| Compound | Symmetry | Case | Method | Volume [Å3/atom] | lab value |
|---|---|---|---|---|---|
| 2H-CuO2Y | P63/mmc | +0.8% biaxial strain parallel to (10-10) | GGA-PBEsol | 15 | - |
| As2LaMg2 | P-3m1 | - | BLYP | 26 | - |
| CaMgZn2Al | I-4m2 | +1.5% biaxial strain in the (001) plane | SOGGA | 20 | - |
| F4La2Se2Sr | I4/mmm | - | r2SCAN meta-GGA | 19 | - |
| O6Ru2Sr | P-31m | - | DFT-LDA | 13 | - |
| F6LiRbZn | P312 | -1.5% uniaxial deformation along [0001] | GGA-PBEsol | 15 | - |
| Li | Im-3m | -1.2% uniaxial deformation along [001] | r2SCAN meta-GGA | 21 | unstrained Li (Im-3m): volume 21.63 Å³/atom (293 K, diffraction) |
| CaLa2Mg3 | P4/mmm | - | optPBE-vdW | 31 | - |
| HTaTe2 | R3m | - | rev-vdW-DF2 | 21 | - |
| K2CaBr4 | C2/m | - | r2SCAN meta-GGA | 34 | - |
| Au2CdGeSe2Te2 | C2 | - | GGA-PBEsol | 27 | - |
| Hg3S4Zn | Amm2 | - | r2SCAN meta-GGA | 25 | - |